Simulation summary

| Crystal | Symmetry | Case | Theory | Remark | Result | observed |
|---|---|---|---|---|---|---|
| Ca2AsPS6 | R3, #146 | under biaxial strain of +0.5% in the (0001) plane | rVV10 | - | lowest optical phonon frequency at Γ (imaginary shown as negative) 42.33 1/cm | - |
| Ba3BeN2O | P4/mmm | - | HSE06 | - | bulk modulus K 68 GPa | - |
| Pb2MnTeO6 | Fm-3m, #225 | - | HSE06 | not the ground state | lowest optical phonon frequency at Γ (imaginary shown as negative) -144.4 1/cm | - |
| ZrSe2 | R-3m, #166 | under biaxial strain of -1.5% in the (0001) plane | optB88-vdW | - | atomic volume 26.0 Å³ per atom | - |
| Ba2MnH7 | Cm, #8 | - | HSE06 | - | bulk modulus K 41 GPa | - |
| L10 NiFe | P4/mmm, #123 | under biaxial strain of +1.5% in the (110) plane | EAM (force field) | - | atomic volume 10.5 Å³ per atom | unstrained NiFe (P4/mmm): volume = 11.49 Å³/atom (diffraction) |
| C15 LaCo2 | Fd-3m | - | PBEsol+SOC | - | DOS within ~0.2 eV of EF 1.350 states/eV per atom; highest spin magnetic moment among all atomic sites 0.768 Bohr magnetons; highest atom-resolved orbital moment mL in absolute value 0.067 Bohr magnetons | - |
| In2Br5Cl | P1 | - | r²SCAN+D3(BJ) | - | formation enthalpy -1.26 eV atom⁻¹ | - |
| Zr2Al | I4/mcm, #140 | - | PBEsol | - | ab-plane electron-phonon resistivity at 300 K 58.75 μΩ-cm; phonon contribution to the c-axis resistivity at 300 K 36.71 μΩ-cm; EPC constant λ 0.613; electron mean free path at 300 K 2.707 nm | Zr2Al (phase not stated): resistivity = 80 μΩ cm (293 K) |
| TiCu2Sn | I4/mmm | - | HSE06 | - | calculated energy gap 0.00 eV | - |
| K2Lu4TaNbO12 | Cm, #8 | - | HSE06 | - | atomic volume 13.5 Å³ per atom | - |
| LuAsS2 | Cm | - | HSE06 | - | calculated energy gap 1.94 eV | - |
| YNi4Si | Cmmm, #65 | - | HSE06 | - | formation enthalpy -0.59 eV atom⁻¹ | - |
| MgBeAsH | P3m1, #156 | at the lattice parameters of MgBePH | r²SCAN | - | lowest optical phonon frequency at Γ (imaginary shown as negative) 157.9 1/cm | - |
| Tl3Ga3SeS2Te3 | P1, #1 | pressure: 2 GPa | OFR2 | doubtful: the gap is so narrow that the bands may be crossed or inverted | calculated direct band gap 0.405 eV | - |
| ZrMoSe3Te | P3m1 | at 2 GPa | HSE06 | - | DOS within ~0.2 eV of EF 0.292 states/eV per atom | - |